First-principles data

GGA-PBEsol gives Pt2Ni2GeSi3 in Pm, #6 (+0.5% [010] uniaxial strain) an average DOS within approximately ±0.2 eV of the Fermi level of 0.240 states/eV per atom, a strain energy of 0.147 meV per atom and a uniaxial tensile stress (negative in compression) of 0.685 GPa.
r2SCAN meta-GGA predicts that barium titanium tin oxide (Ba2TiSnO6) in Fm-3m, #225 has a volume of 13.4 Å³ per atom.
PBEsol0 predicts that perovskite NaMgF3 in Pnma, #62 ((001) biaxial strain, ε = +0.75%) has a calculated E_g of 9.95 eV.
MACE-MPA-0+D3(BJ) (machine-learned potential) gives cubic Ag2O in Pn-3m, #224 a volume of 18.1 Å³ per atom. Experimentally, Ag2O (Pn-3m) has a volume of 17.98 Å³/atom (diffraction).
SevenNet-0 (machine-learned potential) gives calcium telluride (CaTe3) in P4/mmm, #123 a volume of 32.7 Å³ per atom.
rev-vdW-DF2 predicts that lithium tin silicide (LiSn2Si4) in Amm2, #38 has a formation energy of 0.22 eV/atom.
MACE-MPA-0 (machine-learned potential) gives hexagonal WN in P-6m2, #187 (-1.5% [11-20] uniaxial strain) a volume of 9.8 Å³ per atom. In experiments on unstrained WN (P-6m2), the volume is 10.23 Å³/atom (diffraction).
GGA-PBEsol predicts that RuCuAl12 in Amm2 (at 10 GPa) has a cell parameter a of 8.537 angstrom, a lattice constant b of 7.348 angstrom, a c-axis length of 6.415 angstrom, a calculated density of 4.031 g/cc, a mean nearest-neighbour distance of 2.490 angstrom and a shortest center-to-vertex distance in the Ru coordination polyhedron of 2.454 angstrom.
GGA-PBE gives HfSiC2 in P63mc, #186 a formation energy of -0.03 eV/atom.
r2SCAN meta-GGA gives ordered In0.5Al0.5P in P-4m2, #115 ((001) biaxial strain, ε = +1.6%) (remark: without LO-TO splitting) a highest-frequency Γ mode without LO–TO splitting of 403 1/cm.
GFN1-xTB (tight binding) predicts that GeSi5N8 in Pm (+0.8% biaxial strain in the (010) plane) has a volume of 11.7 Å³ per atom.
GGA-PBEsol gives ordered Ga0.5Al0.5As in P3m1, #156 (remark: without LO-TO splitting) a highest-frequency Γ mode without LO–TO splitting of 356 1/cm.
SevenNet-0 (machine-learned potential) gives NbW2MoS8 in P-6m2 (remark: doubtful: it includes the strain energy of another functional's geometry) a formation energy of -0.88 eV/atom.
GGA-PBEsol predicts that Al2Au in I4/mcm (+2.25% biaxial strain in the (110) plane, other dimensions held) has a mean nearest-neighbour distance of 2.700 angstrom, a shortest center-to-vertex distance in the Au coordination polyhedron of 2.731 angstrom and a maximum distance from Au to its first-shell neighbors of 2.764 angstrom.
GGA-PBE predicts that zinc scandium aluminum oxide (Zn2Sc3AlO8) in R-3m, #166 has a calculated E_g of 3.34 eV.
HSE06@PBE predicts that Rb2SnCl6 in Fm-3m (on the lattice of K2SnCl6) has a calculated E_g of 3.63 eV. As measured, unstrained Rb2SnCl6 (Fm-3m) has an optical gap of 4.42 eV (powder, diffuse reflectance).